First-principles data

Compound, Space group, System, experiment, Theory, Result
hexagonal BaSi4O9, P-6c2, -, -, DFT (r2SCAN), lattice constant a 6.512 angstrom; c-axis lattice parameter 9.383 angstrom; mass per unit volume 3.794 g/cm³; average nearest-neighbor distance 1.708 angstrom
triclinic Cs4Tl4Te4SeS, P-1, "(001) biaxial strain, ε = -2.25%", -, DFT (r2SCAN), lattice constant a 8.123 angstrom; cell length b 8.457 angstrom; c-axis lattice parameter 10.01 angstrom; mass per unit volume 5.526 g/cm³; average nearest-neighbor distance 3.033 angstrom; shortest S nearest-neighbour distance 2.629 angstrom
orthorhombic Ti2Ta2CoAl7, Imm2, "(001) biaxial strain, ε = -1%", -, DFT (PBEsol), lattice constant a 3.867 angstrom; cell length b 3.874 angstrom; c-axis lattice parameter 23.93 angstrom; mass per unit volume 6.536 g/cm³; average nearest-neighbor distance 2.680 angstrom; shortest Co nearest-neighbour distance 2.578 angstrom
BaMnAs, P4/nmm, at 4.5 GPa, -, DFT (PBEsol), lattice constant a 3.890 angstrom; mass per unit volume 7.025 g/cm³; average nearest-neighbor distance 2.629 angstrom; average of the 8 shortest interatomic distances from the Ba site 3.259 angstrom
rhombohedral Sn3Si2, R-3m, at a pressure of 2 GPa, -, DFT (r2SCAN), lattice constant a 4.280 angstrom; c-axis lattice parameter 52.57 angstrom; mass per unit volume 4.926 g/cm³; average nearest-neighbor distance 2.534 angstrom; shortest Si nearest-neighbour distance 2.330 angstrom; distance from silicon to the furthest atom in its first coordination sphere 2.606 angstrom
NbAs2, C2/m, -3% biaxial strain in the (100) plane, "NbAs2 (C2/m): a = 9.354, b = 3.381, c = 7.799 Å (on the paper's own axes); unstrained NbAs2 (monoclinic, C2/m): density = 7.41 g/cm³", DFT (r2SCAN), lattice constant a 9.407 angstrom; cell length b 3.312 angstrom; c-axis lattice parameter 7.601 angstrom; mass per unit volume 7.715 g/cm³; average nearest-neighbor distance 2.587 angstrom; shortest As nearest-neighbour distance 2.445 angstrom
orthorhombic SnGePb6, Pmm2, at a pressure of 0.5 GPa, -, DFT (r2SCAN), lattice constant a 4.718 angstrom; cell length b 4.737 angstrom; c-axis lattice parameter 13.60 angstrom; mass per unit volume 7.839 g/cm³; average nearest-neighbor distance 2.879 angstrom; shortest Pb nearest-neighbour distance 2.792 angstrom
tetragonal SrFe2Se4, I4/m, "(001) biaxial strain, ε = +1.6%", -, DFT (PBEsol), lattice constant a 7.683 angstrom; c-axis lattice parameter 5.156 angstrom; mass per unit volume 5.622 g/cm³; average nearest-neighbor distance 2.389 angstrom; shortest Se nearest-neighbour distance 2.241 angstrom; distance from selenium to the furthest atom in its first coordination sphere 2.241 angstrom